[rVV10] C3H3ClN2O3 (P21/m): mean atomic volume = 11.2 A^3/atom
[rVV10] BaPbAsCl (Pmm2): mean atomic volume = 33.2 A^3/atom
[r2SCAN] Cs4PtO4 (C2/m): mean atomic volume = 24.4 A^3/atom
[PBEsol] SmScSi (I4/mmm): mean atomic volume = 23.5 A^3/atom [experimental value: volume = 23.48 Å³/atom (diffraction)]